Computed values

V4Rh4Co [I4/mmm], (001) surface, 3.6 Å film; HSE06; calculated band gap 0.0 eV
LiInSe<sub>2</sub> (lithium indium diselenide) [R-3m], (11-20) slab, 11.7 Å film; optB88-vdW; calculated band gap 1.2 eV [experimental value: bulk LiInSe2 (Pna21): band gap = 2.86 eV]
CsLiPbSe<sub>2</sub>, (001) surface slab, about 10 Å thick (on the ordered crystal's own axes), with K for the outermost Cs; HSE12; calculated band gap 2.3 eV
AsSSc<sub>2</sub> [R-3m]; PBEsol; calculated band gap 0.0 eV
Au<sub>6</sub>In<sub>2</sub>Sn [C2/m], (1 0 0) slab, 6.5 Å film; HSE06; calculated band gap 0.0 eV
C<sub>3</sub>Ti<sub>2</sub>W<sub>2</sub> [C2/m], (1 1 0) slab, 8.7 Å film; HSE06; calculated band gap 0.0 eV
Au3Ag6In2, (001) film, about 10 Å thick (on the ordered crystal's own axes), with Cu for the outermost Ag; HSE06; calculated band gap 0.0 eV
La<sub>3</sub>NZn [R-3c], (11-20) slab, 3.5 Å film; HSE06; calculated band gap 0.0 eV
Sb<sub>8</sub>Se<sub>3</sub> [C2/m]; HSE06; calculated band gap 0.0 eV
SrN (strontium mononitride) [C2/m], (0 0 1) slab, 6.6 Å film; HSE06 (remark: doubtful); calculated band gap 0.2 eV
BaO<sub>3</sub>Sr<sub>3</sub> [R3m]; SCAN; calculated band gap 0.6 eV
Bi<sub>3</sub>In<sub>4</sub>S<sub>8</sub>Sb [R-3m]; r2SCAN; calculated band gap 0.0 eV
NbS<sub>5</sub>Se<sub>5</sub>W<sub>4</sub> [Cm], two-dimensional (2D) nanosheet, 1 layer; r2SCAN+D3(BJ); calculated band gap 0.0 eV
GeSi2 [I41/amd]; HSE06; calculated band gap 1.0 eV
PbI<sub>2</sub> (lead iodide) [P3m1], two-dimensional (2D) nanosheet, 2 layers; LDA; calculated band gap 2.3 eV [experimental value: PbI2 (R-3m): band gap = 2.8 eV (film, 2 layers, scanning tunnelling spectroscopy)]
Cd<sub>2</sub>S<sub>2</sub>Se<sub>3</sub>Zn<sub>3</sub> [Imm2], (1 0 0) slab, 4.0 Å film; HSE06; calculated band gap 3.0 eV